We ran DFT-r2SCAN on monoclinic PdNi₃Ge₄ [Pm] (remark: doubtful: it includes the strain energy of another functional's geometry) and found that its ΔEf is -0.29 eV per atom.
When HfTi3VN5 [Cm] (+2% biaxial strain in the (100) plane, other dimensions held) is calculated with DFT-PBE, the density of states within about 0.2 eV of the Fermi energy is 0.414 states/eV per atom, the energy difference ΔE with respect to the unstrained lattice is 14.43 meV atom⁻¹ and the ⟨σ∥⟩ (tension positive) is 11.42 GPa.
We ran DFT-r2SCAN on Lu4AsPSe3 [P-6m2] and found that its ΔEf is -1.52 eV per atom.
When rhombohedral Ag₂NbOsO₆ [R-3] is calculated with DFT-PBEsol, the average volume per atom is 11.6 Å³ per atom.
We ran DFT-PBE on trigonal ordered Sn₀.₂₅Si₀.₂₅Ge₀.₅ [P3m1] (+0.8% isotropic strain within the (0001) plane) and found that its strain perpendicular to the (0001) plane is -0.367 %.
We ran MACE-MPA-0 (machine-learned potential) on tetragonal ordered Cd₀.₂₅Zn₀.₇₅O [P4/mmm] and found that its bulk elastic modulus is 154 GPa.
When orthorhombic ordered Hf₀.₅Ti₀.₅Ge [Amm2] is calculated with MACE-MPA-0 (machine-learned potential) (remark: doubtful), the average volume per atom is 17.4 Å³ per atom.
When monoclinic ZrW₂TaSi₄ [Pm] is calculated with DFT-PBEsol, the average distance from the Ta site to its 7 nearest neighbors is 2.600 angstrom.
We ran PET-OMat-S (machine-learned potential) on tetragonal BaTiAu₄Al₄ [P4mm] and found that its bulk elastic modulus is 76 GPa.
We ran DFT-PBE on tetragonal CrFe₂P [I-4] and found that its ΔEf is -0.31 eV per atom.
When tetragonal HfNb₃O₈ [I-42m] is calculated with DFT-PBE, the ΔEf is -2.61 eV per atom.
When tetragonal Li₂ZnOSe [P4/mmm] (ε_[100] = +2.4%, uniaxial) is calculated with DFT-PBE (remark: without LO-TO splitting), the highest optical phonon frequency at Γ is 500 1/cm.
We ran DFT-PBEsol on Cd3SeTe2 [P-3m1] and found that its elastic stiffness c33 is 88.04 GPa, its elastic stiffness c44 is 31.83 GPa, its Poisson's ratio from the Hill-averaged bulk and shear moduli is 0.321, its longitudinal sound speed in the polycrystalline material is 3.588 km s⁻¹, its polycrystalline transverse sound velocity is 1.841 km s⁻¹ and its Debye temperature from elastic constants is 208.7 K.
We ran DFT-PBE on orthorhombic AuHgPb₈ [C222] (under biaxial strain of +3% in the (010) plane, other dimensions fixed) (remark: doubtful) and found that its density of states at the Fermi level is 0.509 states/eV per atom and its energy difference ΔE with respect to the unstrained lattice is 12.05 meV atom⁻¹.
When orthorhombic ZrHf₂Nb [Pmm2] is calculated with DFT-PBE, the bulk elastic modulus is 113 GPa.
In experiments on MoC (phase not stated), the formation enthalpy is -8.368 kJ/mol (298 K). When hexagonal MoC [P6₃/mmc] is calculated with DFT (LDA) (remark: doubtful: it includes the strain energy of another functional's geometry), the ΔEf is -0.05 eV per atom.
When rhombohedral KNbSe₃ [R3m] is calculated with MACE-MPA-0+D3(BJ) (machine-learned potential), the average volume per atom is 26.6 Å³ per atom.
We ran DFT (LDA) on orthorhombic RhCo₁₁ [Pmm2] (at a pressure of 15 GPa) and found that its net magnetic moment μ is 1.34 μ_B/atom.
In experiments on AlP (F-43m), the Vickers hardness is 9.4 GPa (zincblende) and the Debye temperature is 687 K (300 K). We ran DFT-PBEsol on zinc blende AlP [F-43m] and found that its Poisson's ratio from the Hill-averaged bulk and shear moduli is 0.275, its empirically estimated Vickers hardness is 6.949 GPa, its longitudinal sound speed in the polycrystalline material is 7.931 km s⁻¹, its polycrystalline transverse sound velocity is 4.422 km s⁻¹ and its Debye temperature from elastic constants is 536.1 K.
We ran PBE+D3(BJ) on hexagonal PbZnTe₂ [P-6m2] and found that its ΔEf is -0.10 eV per atom.
When Li2IrMoO6 [R3] is calculated with PET-OMat-S (machine-learned potential), the arithmetic mean of the Voigt and Reuss shear moduli is 93.39 GPa, the E_Hill is 232.9 GPa, the elastic stiffness c11 is 270.5 GPa, the elastic stiffness c12 is 64.92 GPa, the elastic stiffness c13 is 117.3 GPa and the elastic stiffness c33 is 241.3 GPa.
When tetragonal SrCaSn₂O₆ [P4/mmm] is calculated with DFT-r2SCAN, the ΔEf is -2.39 eV per atom.
When PbFCl-type CaFCl is calculated with r2SCAN+D3(BJ) (remark: doubtful: it includes the strain energy of another functional's geometry), the ΔEf is -3.58 eV per atom.
When tetragonal Cs₂AuPBr₆ [P4/mmm] is calculated with DFT-PBEsol, the arithmetic mean of the Voigt and Reuss shear moduli is 13.75 GPa, the E_Hill is 35.69 GPa, the elastic stiffness c11 is 73.68 GPa, the elastic stiffness c12 is 24.61 GPa, the elastic stiffness c13 is 15.01 GPa and the elastic stiffness c33 is 32.89 GPa.
As measured, Ru (P63/mmc) has a volume of 13.55 Å³/atom (diffraction). When Ru [Im-3m] is calculated with DFT-r2SCAN, the average volume per atom is 14.0 Å³ per atom.
We ran DFT-r2SCAN on cubic TiCoAl₂ [Fm-3m] and found that its net magnetic moment μ is 0.41 μ_B/atom.
We ran SCAN on PbCdSe2 [P-6m2] and found that its density of states within about 0.2 eV of the Fermi energy is 0.306 states/eV per atom.
We ran PET-OMat-S (machine-learned potential) on tetragonal Ba₂ScTaO₆ [P4/mmm] (-2.4% isotropic strain within the (001) plane) and found that its energy difference ΔE with respect to the unstrained lattice is 17.92 meV atom⁻¹ and its ⟨σ∥⟩ (tension positive) is -8.705 GPa.
We ran DFT-PBE on CuPt-ordered In₀.₅Ga₀.₅P [R3m] (-1% isotropic strain within the (0001) plane) and found that its average volume per atom is 23.3 Å³ per atom.
We ran revTPSS on TiVCN [R3m] and found that its ΔEf is -1.14 eV per atom.
When trigonal InB₂N₃ [P3m1] (ε_[0001] = -3.6%, uniaxial) is calculated with DFT-PBE, the harmonic mean of the directional hole effective masses is 1.130 m0.
When orthorhombic Co₃Pd [Pmmm] is calculated with DFT-PBEsol, the calculated bandgap energy is 0.00 eV.